Pt3Bi2S2 (I213): theory against experiment

Lattice constant a. In the lab it is 8.411 Å (diffraction). Calculations give 8.561 Å with DFT-PBE.

Volume. Measurements give 21.25 Å³/atom (diffraction). Calculations give 21.31 Å³/atom with DFT-PBEsol, 21.69 Å³/atom with r²SCANh, 22.46 Å³/atom with DFT-PBE, 21.9 Å³/atom with DFT-r2SCAN, 21.53 Å³/atom with r²SCAN+rVV10 and 20.98 Å³/atom with HSEsol.